Calculated properties

Within r2SCAN+U, W<sub>2</sub>GaNiO<sub>8</sub> (Pc) is found to have an atomic volume of 10.6 Å^3/atom.
Within DFT-r2SCAN, Ta<sub>3</sub>Ca<sub>2</sub>Na<sub>2</sub>O<sub>10</sub> (I4/mmm) is found to have an atomic volume of 13.0 Å^3/atom. In experiments on it, the volume is 12.73 Å³/atom (diffraction).
Within r2SCAN+rVV10, Sn<sub>2</sub>InSb (I-42d) is found to have an atomic volume of 35.2 Å^3/atom.
Within DFT-r2SCAN, Sc5Ge4 (Pnma) is found to have an atomic volume of 19.8 Å^3/atom.
Within HSE06+D3, Zn(N<sub>3</sub>)<sub>2</sub> (zinc azide) (P2<sub>1</sub>/c) is found to have an atomic volume of 13.9 Å^3/atom.
GaSiTe (R-3m) was studied in DFT-r2SCAN, where its atomic volume equals 27.6 Å^3/atom.
Within DFT-r2SCAN, Hf<sub>6</sub>CN<sub>2</sub> (P-31m) is found to have an atomic volume of 15.6 Å^3/atom.
MgMnTe2 (P-4m2) was studied in DFT-r2SCAN, where its atomic volume equals 32.6 Å^3/atom.
Within DFT-PBEsol, GaSiO<sub>3</sub> (P2<sub>1</sub>) is found to have an atomic volume of 15.0 Å^3/atom.
Pr2Pd4P3 (I-4m2) was studied in DFT-r2SCAN, where its atomic volume equals 18.5 Å^3/atom.
Within DFT-HSE06, orthorhombic magnesium silicon nitride (Pna2<sub>1</sub>) is found to have an atomic volume of 10.6 Å^3/atom.
SnKSb (P6<sub>3</sub>mc) was studied in DFT-HSE06, where its atomic volume equals 36.9 Å^3/atom. When SnKSb (P63mc) is measured, the volume is 35.89 Å³/atom (diffraction).